DFT results

lithium manganese phosphate in #62 (biaxially strained by -2.4% in the (001) plane) was studied in DFT-PBE, where its net magnetic moment μ equals 0.71 μB per atom. Within MACE-MPA-0 (machine-learned potential), Ga3AlO6 in #146 (biaxially strained by +1% in the (0001) plane) is found to have an atomic volume of 9.8 Å3/atom. Within AM05, β-lithium aluminide is found to have a DOS within ~0.2 eV of E_F of 0.188 states/eV per atom and an average v_F of 5.407 10⁵ m/s. Within rigid-ion Morse (force field), SnGeO4 in #13 is found to have an atomic volume of 10.5 Å3/atom. Within DFT-r2SCAN, NbW3Se8 in #25 is found to have a theoretical bandgap energy of 0.00 eV. Within rev-vdW-DF2, Ge2SSe in #31 (biaxially strained by -1.2% in the (010) plane) is found to have an average electron effective mass of 0.29 m₀. barium sulfide in #194 (hexagonal wurtzite as starting point) was studied in DFT-PBEsol, where its atomic volume equals 38.5 Å3/atom. In the lab, BaS (Fm-3m) shows a volume of 32.58 Å³/atom (diffraction). Within vdW-DF-cx, Ca2SnO4 in Pbam (-1.5% uniaxial strain along [001]) is found to have a theoretical minimum direct energy gap of 2.814 eV. As measured, unstrained Ca2SnO4 (Pbam) has a band gap of 5.05 eV.